Computed values

We ran GGA-PBEsol on VTaSe$_{5}$ (space group No. 6) (at 3 GPa) and found that its mean atomic volume is 23.9 Å³ per atom.

When Al2SeS (space group R3m) is calculated with PBE+D3(BJ), the E$_{f}$ is -0.78 eV per atom.

We ran GGA-PBE on MnLiS$_{2}$ (space group No. 166) (-1.5% biaxial strain in the (10-10) plane) (remark: not the ground state) and found that its DOS within ~0.2 eV of E$_{F}$ is 0.462 states/eV per atom, its average Fermi velocity is 3.331 10⁵ m/s, its DOS spin polarization near E$_{F}$ is 76.69 %, its max. atomic spin moment m$_{s}$ is 3.638 μB, its energy relative to the unstrained structure is 2.859 meV/atom and its mean in-plane stress σ$_{∥}$ (positive = tensile) is -1.578 GPa.

We ran SevenNet-l3i5 (machine-learned potential) on Na3TaNb2O9 (space group P-3m1) (+2% biaxial strain in the (0001) plane) and found that its energy relative to the unstrained structure is 8.479 meV/atom and its mean in-plane stress σ$_{∥}$ (positive = tensile) is 5.296 GPa.

We ran GGA-PBEsol on WMnP$_{2}$ (space group No. 187) (at 3 GPa) and found that its magnetic moment per atom is 0.00 μ_B/atom.

We ran GGA-PBE on CoSnO3 (space group R-3) (remark: doubtful: the gap is so narrow that the bands may be crossed or inverted) and found that its calculated direct band gap is 0.115 eV.

We ran MACE-MPA-0+D3(BJ) (machine-learned potential) on Al$_{6}$ZnSiN$_{8}$ (space group No. 6) (remark: without LO-TO splitting) and found that its maximum zone-center phonon frequency (no LO-TO splitting) is 928 cm⁻¹.

We ran PET-OMat-S (machine-learned potential) on ideal beta-cristobalite germanium dioxide and found that its mean atomic volume is 21.2 Å³ per atom. In experiments on GeO2 (P42/mnm), the volume is 9.20 Å³/atom (diffraction).

When BaSrRu2O6 (space group Amm2) (+2.4% uniaxial strain along [100]) is calculated with SevenNet-l3i5 (machine-learned potential), the energy relative to the unstrained structure is 2.851 meV/atom and the uniaxial stress σ (positive in tension) is 2.843 GPa.

When ordered Zr$_{0.25}$Ti$_{0.75}$Si (space group No. 36) (+1.5% biaxial strain in the (100) plane) is calculated with PET-OMat-S (machine-learned potential), the energy relative to the unstrained structure is 5.339 meV/atom and the mean in-plane stress σ$_{∥}$ (positive = tensile) is 3.585 GPa.

When Fe2Co3Ag3 (space group P4mm) (+1.5% uniaxial strain along [001]) is calculated with EAM (force field), the mean atomic volume is 13.7 Å³ per atom.

When PZT 50/50 (space group No. 99) (-2% uniaxial strain along [001]) is calculated with GGA-PBE (remark: without LO-TO splitting), the maximum zone-center phonon frequency (no LO-TO splitting) is 736 cm⁻¹.

We ran SevenNet-0 (machine-learned potential) on ZrPbS$_{2}$F$_{2}$ (space group No. 99) and found that its elastic stiffness c44 is 3.81 GPa.

We ran r²SCAN on IrPt (space group Cmmm) and found that its DOS within ~0.2 eV of E$_{F}$ is 1.129 states/eV per atom and its average Fermi velocity is 5.818 10⁵ m/s.

We ran GGA-PBE on SiGe (space group P3m1) (-0.5% uniaxial strain along [1-100]) and found that its calculated VBM–CBM gap is 0.27 eV. In the lab, Si0.5Ge0.5 (alloy, amorphous) shows an optical gap of 1.45 eV (film, hydrogenated a-Si,Ge:H, about 50 at.% Ge, glow discharge, Tauc plot).

When Cu2SiO4 (space group I41/amd) is calculated with SevenNet-l3i5 (machine-learned potential), the isotropic shear modulus μ (Hill approximation) is 41.34 GPa, the Hill-averaged Young's modulus is 106.6 GPa, the elastic stiffness c11 is 308.1 GPa, the elastic stiffness c12 is 136.1 GPa, the elastic stiffness c13 is 63.01 GPa and the elastic stiffness c33 is 40.92 GPa.

We ran HSE on beta-quartz silica (+0.5% uniaxial strain along [0001]) and found that its calculated VBM–CBM gap is 7.50 eV. When unstrained SiO2 (amorphous, fused silica) is measured, the band gap is 9.0 eV (298 K).

When ZnCd3S4 (space group Cm) (+1% uniaxial strain along [001]) is calculated with PET-OMat-S (machine-learned potential), the energy relative to the unstrained structure is 0.424 meV/atom and the uniaxial stress σ (positive in tension) is 0.558 GPa.

We ran GGA-PBE on CuGaSSe (space group Cc) and found that its directionally averaged hole effective mass (harmonic mean) is 0.205 m₀, its isotropic shear modulus μ (Hill approximation) is 32.22 GPa and its Hill-averaged Young's modulus is 83.33 GPa.

When Al$_{2}$NiCo (space group No. 65) (-0.5% biaxial strain in the (001) plane) is calculated with PET-OMat-S (machine-learned potential), the mean atomic volume is 11.8 Å³ per atom.

We ran r2SCAN+rVV10 on ZrSe3 (space group P21/m) and found that its calculated direct band gap is 0.889 eV.

We ran DFT-LDA on a 2D form of hafnium oxide and found that its directionally averaged hole effective mass (harmonic mean) is 1.562 m₀.

When zinc selenide (-1% biaxial strain in the (001) plane) is calculated with GGA-PBEsol, the energy relative to the unstrained structure is 1.297 meV/atom and the mean in-plane stress σ$_{∥}$ (positive = tensile) is -0.812 GPa.

When NbScS$_{2}$Se$_{2}$ (space group No. 156) is calculated with PBE+D3(BJ), the calculated VBM–CBM gap is 0.00 eV.

When ordered Ti$_{0.5}$Zr$_{0.5}$Se$_{2}$ (space group No. 74) is calculated with GGA-PBE, the mean atomic volume is 24.7 Å³ per atom. In the lab, Ti0.5Zr0.5Se2 (P2/m) shows a volume of 23.13 Å³/atom (diffraction).

We ran PBE+D3(BJ) on CdBeSSe (space group P3m1) and found that its E$_{f}$ is -0.58 eV per atom.

We ran GGA-PBEsol on L12 MnPt3 (space group Pm-3m) and found that its DOS within ~0.2 eV of E$_{F}$ is 0.808 states/eV per atom, its average Fermi velocity is 4.092 10⁵ m/s, its DOS spin polarization near E$_{F}$ is 28.71 %, its max. atomic spin moment m$_{s}$ is 3.686 μB, its Drude ħω_p (rms average over x, y and z) is 6.152 eV and its direction-averaged resistivity scaling figure of merit (ρ$_{0λ}$) is 7.492 10⁻¹⁶ Ω m². In the lab, MnPt3 (Pm-3m) shows an ordered moment of 3.6 μB (Cu3Au type, for Mn, 77 K, neutron diffraction and magnetization).

When SiCO$_{4}$ (space group No. 20) (-3.6% uniaxial strain along [001]) is calculated with GGA-PBEsol, the first-shell Si bond distance (max.) is 1.638 Å and the ⟨ε$_{⊥}$⟩ is 0.530 %.

When Ba2SrSn3O9 (space group P-3m1) is calculated with WC, the calculated VBM–CBM gap is 0.17 eV.

We ran GGA-PBE on Cr$_{2}$OSe (space group No. 115) (spins alternating (110) planes) and found that its max. atomic spin moment m$_{s}$ is 3.457 μB.

When Al$_{3}$P$_{2}$As (space group No. 156) (-0.5% uniaxial strain along [0001]) is calculated with HSE06@PBE, the calculated direct band gap is 3.212 eV.

We ran PW91 on Mg2ScV (space group Pmmm) (spins ferromagnetic) and found that its magnetic moment per atom is 0.74 μ_B/atom.